Fe₄O₅ (Cmcm); rev-vdW-DF2; mean atomic volume 9.7 Å³ per atom [expt.: volume = 9.94 Å³/atom (diffraction)]
L21 Co₂FeSi; MS2; mean atomic volume 10.9 Å³ per atom